Simulation summary

r²SCAN+D4 predicts that AgAl4 (#187) (ε_biax = +2% in the (11-20) plane) has a density of states within about 0.2 eV of the Fermi level of 0.340 states/eV per atom.
DFT (LDA) predicts that B2 WMo ([111] axis strained uniaxially by -3%) has a density of states within about 0.2 eV of the Fermi level of 0.527 states/eV per atom, an energy relative to the unstrained cell of 16.14 meV/atom and a uniaxial stress, positive in tension of -11.65 GPa.
DFT (r2SCAN) predicts that Sr2N (distrontium nitride) (#166) (uniaxial strain ∥ [0001]: +1%, transverse dimensions constant) has a density of states within about 0.2 eV of the Fermi level of 0.286 states/eV per atom, a mean Fermi velocity of 5.207 10⁵ m/s, an energy relative to the unstrained cell of 0.416 meV/atom and a uniaxial stress, positive in tension of 0.447 GPa.
DFT (PBEsol) gives NbP (niobium monophosphide) (#187) (ε_biax = +1% in the (0001) plane) a density of states within about 0.2 eV of the Fermi level of 0.282 states/eV per atom, a mean Fermi velocity of 3.187 10⁵ m/s, an energy relative to the unstrained cell of 2.750 meV/atom and a mean in-plane stress, positive in tension of 2.756 GPa.
DFT (PBE) predicts that CoAl2 (Cmmm) (at 10 GPa) has a density of states within about 0.2 eV of the Fermi level of 0.387 states/eV per atom.
WC gives L11 PtCo a density of states within about 0.2 eV of the Fermi level of 1.101 states/eV per atom, a mean Fermi velocity of 3.799 10⁵ m/s, a spin polarisation near the Fermi level of -65.82 % and a largest spin moment on one atom of 1.925 μB. Measurements on PtCo (P4/mmm) find an ordered moment of 1.7 μB (powder, for Co, neutron diffraction).
DFT (PBE) predicts that TiNb4C2N3 (#166) (P = 7.5 GPa) has a density of states within about 0.2 eV of the Fermi level of 0.385 states/eV per atom.
DFT (PBEsol) predicts that GaNi3 (#221) has a density of states within about 0.2 eV of the Fermi level of 0.938 states/eV per atom, a mean Fermi velocity of 2.339 10⁵ m/s, a spin polarisation near the Fermi level of -40.09 %, a largest spin moment on one atom of 0.257 μB, a Drude plasma energy (mean over directions) of 4.340 eV and a resistivity times mean free path, ρλ (mean over directions) of 9.464 10⁻¹⁶ Ω m².
DFT (PBEsol) gives Fe2CoPt (#63) (shear strain of +4.5% between the [010] and [100] directions) a density of states within about 0.2 eV of the Fermi level of 0.820 states/eV per atom, a spin polarisation near the Fermi level of -51.64 %, a largest spin moment on one atom of 2.674 μB, an energy relative to the unstrained cell of 8.407 meV/atom and a shear stress of 4.921 GPa.
DFT (r2SCAN) predicts that Ni3CuAl4 (#166) (ε_biax = -1% in the (0001) plane) has a density of states within about 0.2 eV of the Fermi level of 0.322 states/eV per atom.
DFT (PBE) gives ZrNbCN (P4/mmm) a density of states within about 0.2 eV of the Fermi level of 0.371 states/eV per atom and a mean Fermi velocity of 7.684 10⁵ m/s.
LDA (VWN) predicts that AgIn (P-6m2) (+2% biaxial strain in the (11-20) plane, other dimensions held) has a density of states within about 0.2 eV of the Fermi level of 0.302 states/eV per atom and a mean Fermi velocity of 11.14 10⁵ m/s.
DFT (PBEsol) predicts that Ta3MoO6 (R3) has a density of states within about 0.2 eV of the Fermi level of 0.555 states/eV per atom.
DFT (r2SCAN) gives RhCd2 (P4/mmm) a density of states within about 0.2 eV of the Fermi level of 0.329 states/eV per atom and a mean Fermi velocity of 7.973 10⁵ m/s.
DFT (r2SCAN) predicts that LuNi2Si2 (#139) (at the lattice parameters of LuPt2Si2) has a density of states within about 0.2 eV of the Fermi level of 0.598 states/eV per atom.
DFT (LDA) gives CoNi3Al4 (#123) (P = 6 GPa) a density of states within about 0.2 eV of the Fermi level of 0.454 states/eV per atom.
DFT (LDA) gives SnGe3 (P-4m2) a density of states within about 0.2 eV of the Fermi level of 0.044 states/eV per atom.
revPBE gives orthorhombic ruthenium diboride (uniaxial strain ∥ [100]: -2.4%, transverse dimensions constant) a density of states within about 0.2 eV of the Fermi level of 0.196 states/eV per atom.
DFT (r2SCAN) predicts that TaW3Ag (#8) ([001] axis strained uniaxially by +1%) (remark: doubtful: the average over energy may be far from the value at the Fermi level itself, and can even change the other way) has a density of states within about 0.2 eV of the Fermi level of 0.618 states/eV per atom.
DFT (PBEsol) predicts that SrScIr4 (#216) has a density of states within about 0.2 eV of the Fermi level of 0.893 states/eV per atom.
WC gives InGa3AsSb3 (#160) (remark: doubtful) a density of states within about 0.2 eV of the Fermi level of 0.036 states/eV per atom.
DFT (LDA) predicts that PtSn4 (#68) has a density of states within about 0.2 eV of the Fermi level of 0.339 states/eV per atom.
DFT (PBE) predicts that LiCuInS3 (Imm2) (at 6 GPa) has a density of states within about 0.2 eV of the Fermi level of 0.358 states/eV per atom.
DFT (LDA) predicts that TaMoS4 (#6) (+2.4% biaxial strain in (001), no Poisson relaxation) has a density of states within about 0.2 eV of the Fermi level of 0.433 states/eV per atom.
DFT (PBE) gives Hg2STe (#166) a density of states within about 0.2 eV of the Fermi level of 0.517 states/eV per atom and a mean Fermi velocity of 5.933 10⁵ m/s.
DFT (r2SCAN) gives HfPt3Si4 (#6) ([100] axis strained uniaxially by +2.4%) a density of states within about 0.2 eV of the Fermi level of 0.444 states/eV per atom, an energy relative to the unstrained cell of 3.974 meV/atom and a uniaxial stress, positive in tension of 3.252 GPa.
DFT (PBEsol) predicts that MnCoSn (#194) has a density of states within about 0.2 eV of the Fermi level of 0.770 states/eV per atom, a spin polarisation near the Fermi level of -18.27 % and a largest spin moment on one atom of 2.829 μB.
DFT (r2SCAN) predicts that RuCuAl4 (#123) (ε_biax = -1% in the (001) plane) has a density of states within about 0.2 eV of the Fermi level of 0.311 states/eV per atom, an energy relative to the unstrained cell of 2.224 meV/atom and a mean in-plane stress, positive in tension of -2.324 GPa.
DFT (LDA) predicts that FePtPdNi (#47) (+1.5% biaxial strain in (010), no Poisson relaxation) has a density of states within about 0.2 eV of the Fermi level of 0.952 states/eV per atom, a mean Fermi velocity of 3.034 10⁵ m/s, a spin polarisation near the Fermi level of -57.54 %, a largest spin moment on one atom of 3.146 μB, an energy relative to the unstrained cell of 9.014 meV/atom and a mean in-plane stress, positive in tension of 7.385 GPa.
DFT (PBEsol) gives FeB-type YNi (#62) (ε_biax = -0.8% in the (001) plane) a density of states within about 0.2 eV of the Fermi level of 0.747 states/eV per atom, an energy relative to the unstrained cell of 0.942 meV/atom and a mean in-plane stress, positive in tension of -0.867 GPa.
DFT (PBEsol) gives HfNb4N5 (Immm) a density of states within about 0.2 eV of the Fermi level of 0.346 states/eV per atom.
DFT (PBEsol) gives FeCoNi2B2 (#42) (uniaxial strain ∥ [010]: +2.4%, transverse dimensions constant) a density of states within about 0.2 eV of the Fermi level of 0.916 states/eV per atom, a spin polarisation near the Fermi level of -36.49 %, a largest spin moment on one atom of 1.973 μB, an energy relative to the unstrained cell of 5.205 meV/atom and a uniaxial stress, positive in tension of 8.140 GPa.